Computed values

## 2H-SSeW (P63mc)
HSE06@PBE results
calculated Eg (direct): 2.137 eV
observed: SSeW (alloy, P63/mmc): optical gap = 1.77 eV (1 layer, micro-photoluminescence peak)

## NbSi4Ti (F222), (110)-oriented surface, 6.3 Å thick layer
DFT (PBE) results
density of states N(E) averaged over approximately EF ± 0.2 eV: 0.626 states/eV per atom

## AlGe3Si4Ti4 (C2)
PET-OMat-S (machine-learned potential) results
formation energy: -0.45 eV/atom

## K2NaAlAsP (Ima2)
DFT (PBE) results
density: 2.408 g/cc
average nearest-neighbour interatomic distance: 2.830 Å
a-axis lattice constant: 6.415 Å
cell parameter along the b axis: 14.92 Å
lattice parameter c: 6.748 Å
mean nearest-neighbour (NN) distance of arsenic for a coordination number of 2: 2.566 Å

## AlMnNiPd (P4mm)
PET-OMat-S (machine-learned potential) results
VRH shear modulus G: 46.41 GPa
Hill Young's modulus EH: 125.6 GPa
C11: 174.6 GPa
C12: 117.0 GPa
C13: 136.0 GPa
C33: 159.7 GPa

## AlGaO3 (R3c), (11-20)-oriented surface, 9.7 Å thick layer
PBE+D3(BJ) results
remark: doubtful: it includes the strain energy of another functional's geometry
γ_surf: 2.15 J m⁻²

## molybdenum mononitride (MoN) (P63/mmc)
DFT (PBEsol) results
formation energy: -0.59 eV/atom
observed: MoN (phase not stated): formation enthalpy = -70 kJ/mol

## ordered Ga0.4Al0.6As0.6Sb0.4 (Cm)
PET-OMAD-S (machine-learned potential) results
remark: without LO-TO splitting
highest-frequency Γ mode without LO–TO splitting: 343 cm^-1

## As2In2Sr (P63/mmc)
DFT (PBE) results
a-axis lattice constant: 4.309 Å
lattice parameter c: 18.31 Å
density: 5.270 g/cc
average nearest-neighbour interatomic distance: 2.838 Å
shortest nearest-neighbor distance: 2.752 Å
observed: a = 4.222, c = 18.11 Å (hexagonal EuIn2P2 type, single crystal, 200 K, single-crystal X-ray diffraction)

## rhombohedral bismuth selenide (R-3m), two-dimensional (2D) nanosheet, thickness of 3 layers
HSE03 results
calculated Eg (direct): 0.679 eV
observed: Bi2Se3 (tetradymite-type layered, R-3m): optical gap = 0.82 eV (few layers, film, 2 layers, optical absorption)

## La2O6ScY (Cm)
DFT (PBE) results
remark: doubtful: it includes the strain energy of another functional's geometry
ΔH_mix relative to LaYO3 (C2/m) and LaScO3 (C2/m): 45.28 meV atom⁻¹

## GeSnO4 (Cmmm), (100) surface, 13.1 Å film
revTPSS results
remark: doubtful: it includes the strain energy of another functional's geometry
γ_surf: 1.13 J m⁻²

## ordered HgSe0.5Te0.5 (Pmc21)
DFT (PBEsol) results
a-axis lattice constant: 4.479 Å
cell parameter along the b axis: 7.739 Å
lattice parameter c: 7.338 Å
density: 7.935 g/cc
average nearest-neighbour interatomic distance: 2.705 Å
shortest nearest-neighbor distance: 2.662 Å

## rock-salt scandium nitride, (001)-oriented surface, 13.5 Å thick layer
PET-OMat-S (machine-learned potential) results
γ_surf: 1.16 J m⁻²

## NiPtSi2Ti2 (P21/m)
DFT (PBE) results
density of states N(E) averaged over approximately EF ± 0.4 eV: 0.511 states/eV per atom

## PtNiSi2 (Pmn21), (100) surface, 7.0 Å film
rVV10 results
density of states N(E) averaged over approximately EF ± 0.2 eV: 0.434 states/eV per atom

## ordered InP0.5As0.5 (Pmn21), (100)-oriented surface, 6.4 Å thick layer
WC results
electron affinity (EA): 4.50 eV

## Al (Fm-3m), (110) surface, 9.9 Å film
EAM (force field) results
γ_surf: 1.04 J m⁻²
observed: Al (Fm-3m): mean surface energy = 1.08 J/m² (at the melting point)

## ordered Hf0.5Ti0.5O2 (P-421m), V(Hf)[0] defect, 24-atom supercell, referenced to the pure elements
SevenNet-0 (machine-learned potential) results
formation energy: 15.50 eV

## CKO2 (Pbam)
MACE-MPA-0 (machine-learned potential) results
formation energy: -1.73 eV/atom
observed: formation enthalpy = -1347 kJ/mol for K2C2O4, or -1.745 eV/atom (powder, 298.15 K, solution calorimetry)

## LaSbTe (Cmme), Pb(Sb) defect, biaxially strained by +0.8% in the ordered crystal's own (110) plane, 1 out of 8
DFT (PBE) results
a-axis lattice constant: 6.271 Å
cell parameter along the b axis: 6.306 Å
lattice parameter c: 9.719 Å
average of the 8 shortest interatomic distances from the doping site: 3.361 Å
relative change in volume per atom: 0.465 %

## ordered Cs0.5Rb0.5I (R-3m), V(Rb)[0] defect, 28-atom supercell, referenced to the pure elements
DFT (PBE) results
formation energy: 4.20 eV

## Ga7Pt3 (Im-3m)
RPBE results
density of states N(E) averaged over approximately EF ± 0.4 eV: 0.221 states/eV per atom

## In6SSe5 (P1), Li(i)[0] defect, 36-atom supercell, referenced to the pure elements
r2SCAN+D3(BJ)-ATM results
remark: doubtful: it includes the strain energy of another functional's geometry
formation energy: -0.56 eV

## Mo3WS8 (Imm2), neutral Mo interstitial, 24-atom cell
r2SCAN+rVV10 results
remark: doubtful: the cells may differ in a second way, such as a distortion that only some of them made, so their differences needn't come from the stated change
calculated largest energy gap near the Fermi level: 0.380 eV
calculated gap between the highest occupied and lowest unoccupied levels: 0.000 eV

## CLi2Se3 (P63/mcm), B(C) defect, 16.7% B-doped
LAK results
remark: doubtful
density of states N(E) averaged over approximately EF ± 0.4 eV: 0.160 states/eV per atom

## ordered GeS0.5Se0.5, V(Se)[0] defect in a sheet, supercell of 32 atoms
DFT (PBEsol) results
remark: doubtful
electron affinity (EA): 3.73 eV

## ordered HfSi0.5Ge0.5 (Pmmm)
DFT (PBEsol) results
a-axis lattice constant: 3.883 Å
cell parameter along the b axis: 3.775 Å
lattice parameter c: 4.816 Å
density: 10.77 g/cc
average nearest-neighbour interatomic distance: 2.708 Å
mean nearest-neighbour (NN) distance of hafnium for a coordination number of 12: 2.954 Å

## ordered Ge0.25Si0.75 (Fmm2), (100)-oriented surface, slab thickness 5.8 Å, H-passivated
DFT-LDA results
electron affinity (EA): 3.32 eV

## cubic zirconium carbide, (110)-oriented surface, 6.7 Å thick layer
optB86b-vdW results
density of states N(E) averaged over approximately EF ± 0.2 eV: 0.298 states/eV per atom

## Ga3AlO6 (R3), neutral Al vacancy, 40-atom cell, from the pure elements
DFT (r2SCAN) results
formation energy: 12.99 eV

## yttrium platinum bismuthide (YPtBi) (F-43m), Pt(Bi)[0] defect, supercell of 24 atoms
DFT-LDA results
calculated gap between the highest occupied and lowest unoccupied levels: 0.000 eV